Calculated properties

DFT (r2SCAN) gives BaSrTiO4 (I4mm) (remark: signs depend on the cell's orientation) a second-harmonic coefficient (d33) of -1.42 pm/V and a second-harmonic coefficient (d31) of 0.10 pm/V. DFT (r2SCAN) gives chalcopyrite CuGaS2 (I-42d) a Frohlich binding (hole) of 20 meV and a Frohlich binding (electron) of 10 meV. In the lab, KPO2F2 (Pnma) shows a highest zone-centre phonon of 1340 cm⁻¹ (infrared spectrum). DFT (r2SCAN) predicts that KPO2F2 (Pnma) (remark: without LO-TO splitting) has a highest zone-center phonon frequency of 1323 cm⁻¹. DFT (r2SCAN) gives Au3SbS3 (R3c) a highest phonon frequency of 358 cm-1, a mean phonon frequency of 167 cm-1, a Debye temperature of the mean phonon frequency of 320 K, a widest phonon gap of 114 cm-1, a zero point energy of 31.0 meV/atom and an isochoric specific heat at 298 K of 0.200 J/(g K).